Calculated properties

[r2SCAN] C2H3AgClN in #11: theoretical band gap = 3.5 eV
[DD-r2SCANH] ScLiSSe in #160: theoretical band gap = 2.8 eV
[HSE06] BaCu2Se2 in #141: theoretical band gap = 2.7 eV; vs experiment: BaCu2Se2 (Pnma): band gap 1.63 eV (diffuse reflectance)
[HSE06] Nb3VSi2C2 in #156: theoretical band gap = 0.0 eV
[HSEsol] Co7In in #225, same cell size and shape as Rh7In: theoretical band gap = 0.0 eV
[DD-r2SCANH] chalcopyrite AgGaTe2, biaxial ε_∥ = +1.5%, (110) plane: theoretical band gap = 1.2 eV; vs experiment: unstrained AgGaTe2 (chalcopyrite, I-42d): band gap 1.32 eV (direct)
[HISS] AgHg2LuSe2S2 in #8: theoretical band gap = 1.2 eV
[GW (G0W0@r2SCAN)] MgTe in F-43m: theoretical band gap = 4.0 eV; vs experiment: band gap 3.5 eV (quoted in the Experimental column of Table 1)
[PBEsol+DMFT] ZrFeRhGa in #216, biaxial ε_∥ = -0.75%, (001) plane: theoretical band gap = 0.0 eV
[LDA] Cd4SSe3 in #31, at 1.5 gigapascals: theoretical band gap = 0.5 eV
[HSE12] Ge5SSe3Te in #160: theoretical band gap = 0.8 eV
[HSEsol] Li3Tl2Br5 in C2/m: theoretical band gap = 3.8 eV
[HSE06] Ba2LaRuO6 in #148, +2% [11-20] uniaxial strain (remark: not the ground state): theoretical band gap = 2.2 eV
[HISS] Hg4AsP7 in #1: theoretical band gap = 2.2 eV
[N12-SX] Ge3Si in #164: theoretical band gap = 0.9 eV
[optB88-vdW] CaAl2Bi2 in #166: theoretical band gap = 0.0 eV
[HSE06] BaCa in P63/mmc: theoretical band gap = 0.0 eV
[SCAN] Nb6PdPt in Pm-3: theoretical band gap = 0.0 eV
[HSE06] CsRbSrTe2O8 in #160: theoretical band gap = 4.6 eV
[WC] 2H-SiC in P63mc, +4.5% shear strain between [1-100] and [11-20]: theoretical band gap = 2.0 eV; vs experiment: unstrained SiC (2H, P63mc): band gap 3.2 eV
[HSEsol] GeSi7 in #115, -1.5% [001] uniaxial strain: theoretical band gap = 0.8 eV
[TPSSh] CaV2O6 in #12, +0.5% [001] uniaxial strain: theoretical band gap = 3.9 eV
[HSEsol] AgAl4 in #166, +1% [11-20] uniaxial strain: theoretical band gap = 0.0 eV
[M08-SO] cassiterite (SnO2), (100)-plane biaxial strain: +3%, cell clamped out of plane: theoretical band gap = 5.3 eV; vs experiment: unstrained SnO2 (P42/mnm): band gap 3.5 eV (approximate)
[HISS] PdS2Cl2 in C2/m: theoretical band gap = 0.3 eV
[MN12-SX] IrCuAl2 in Cmme: theoretical band gap = 0.0 eV
[HSEsol+SOC] TiVB4 in #191: theoretical band gap = 0.0 eV
[vdW-DF3-opt2] Ir2CdAl in #123: theoretical band gap = 0.0 eV
[DD-r2SCANH] CaHN in #62: theoretical band gap = 4.3 eV
[HSE06] RbIn2TlSe4 in #187, (10-10)-plane biaxial strain: +2%, cell clamped out of plane: theoretical band gap = 1.4 eV
[r2SCAN] CaHfO3 in #148: theoretical band gap = 5.7 eV
[PBEsol+SOC] Mn3AuN in #115: theoretical band gap = 0.0 eV